Q: What does PBE give for the (1 1 1) Fe<sub>3</sub>Ge surface (Pm-3m, No. 221) (4.1-Å-thick slab)?
A: The work function is 4.69 eV.

Q: What does r2SCAN give for the (1 1 0) Al<sub>2</sub>RhRu surface (P4/mmm, No. 123) (8.4-Å-thick slab)?
A: The work function is 4.71 eV.

Q: What does PBEsol give for the (1 0 0) AgYSb<sub>2</sub> surface (P4/nmm, No. 129) (4.3-Å-thick slab)?
A: The work function is 4.48 eV.

Task: estimate the WC result for the (1 1 0) PbCdNa<sub>2</sub> surface (F-43m, No. 216) (5.3-Å-thick slab).
Answer: work function 2.30 eV

Task: estimate the r2SCAN result for the (1 0 0) Cd<sub>3</sub>Os<sub>4</sub>Si<sub>3</sub> surface (C2/m, No. 12) (7.0-Å-thick slab).
Answer: work function 3.86 eV

Q: What does r2SCAN give for a (001)-cut slab of CrB (approximately 9 Å thick, with W on the outermost Cr sites)?
A: The work function is 4.34 eV.

Task: estimate the r2SCAN result for a two-dimensional structure of SnTaS<sub>4</sub>.
Answer: work function 5.52 eV

Task: estimate the PBE result for the (010) surface of lautite (CuAsS) (Pnma) (7.7 Å film).
Answer: work function 4.99 eV

Q: What does PBE+D4 give for the (0 0 1) GaAu surface (Pnma, No. 62) (9.7-Å-thick slab)?
A: The work function is 4.26 eV.

Q: What does LDA give for a two-dimensional structure of GaNiS<sub>2</sub>Br<sub>2</sub> (Pmm2, No. 25) (1 monolayer) (remark: doubtful)?
A: The work function is 5.96 eV.

Task: estimate the r2SCAN result for the (100) surface of V3B2 (P4/mbm) (11.5 Å film).
Answer: work function 4.09 eV

Q: What does r2SCAN give for a (001) film of NiP2 (about 14 Å thick, with S for the outermost P)?
A: The work function is 5.11 eV.

Q: What does r2SCAN give for the (11-20) surface of Nb2CN (R-3m) (9.5 Å film)?
A: The work function is 3.52 eV.

Q: What does PBEsol give for the (111) surface of Ti3Ag (Pm-3m) (9.3 Å film)?
A: The work function is 4.26 eV.

Task: estimate the PBE result for the (0 0 1) bcc Fe surface (10.1-Å-thick slab).
Answer: work function 3.93 eV
As measured, it has a work function of 4.67 eV ((001) face).

Q: What does PBE give for the (1 1 0) rock-salt LuSe surface (Fm-3m, No. 225) (3.9-Å-thick slab)?
A: The work function is 2.96 eV.

Task: estimate the r2SCAN result for the (11-20) Ca<sub>2</sub>P surface (R-3m, No. 166) (18.7-Å-thick slab).
Answer: work function 2.92 eV

Q: What does PBE give for the (1 1 0) Zn<sub>2</sub>CuAg surface (P4/mmm, No. 123) (4.3-Å-thick slab)?
A: The work function is 4.29 eV.

Task: estimate the PBE result for the (1 1 0) AlMn<sub>3</sub> surface (Fm-3m, No. 225) (4.0-Å-thick slab) (remark: not the ground state; doubtful).
Answer: work function 4.74 eV

Task: estimate the r2SCAN result for a two-dimensional structure of arsenolamprite (As) (thickness of 3 layers).
Answer: work function 4.33 eV
Experiment gives As (R-3m) a work function of 4.8 eV.

Q: What does r2SCAN give for a sheet of FeSe (P4/nmm) (3 layers) (remark: doubtful)?
A: The work function is 4.50 eV.
In experiments on FeSe (P4/nmm), the work function is 5.05 eV (on the (001) face, by laser photoemission, on a cleaved crystal).

Task: estimate the PBE result for the (0 1 0) ordered In<sub>0.5</sub>Ga<sub>0.5</sub>N surface (R-3m, No. 166) (4.8-Å-thick slab).
Answer: work function 4.69 eV

Q: What does PBEsol give for the (10-10) surface of MoB2 (P63/mmc) (10.1 Å film)?
A: The work function is 4.49 eV.

Q: What does PBEsol give for the (001) surface of Hf2TiC3 (Immm) (19.1 Å film)?
A: The work function is 3.42 eV.